Simulation summary

According to r2SCAN+D3(BJ)-ATM+SOC, A15 Mo3Si (space group Pm-3n) has an enthalpy of formation of -0.35 eV atom⁻¹. Measurements on it find a formation enthalpy of -125.2 kJ/mol, or -0.3244 eV/atom (298 K, combustion calorimetry).
At the PBEsol+DMFT level, MnCaO2 (space group Pmmm) (superlattice period 3 + 3) shows a maximum long-time d-shell magnetic moment in the paramagnetic phase of 4.864 μ_B and a largest unscreened (instantaneous) d-shell local moment of 4.878 μ_B.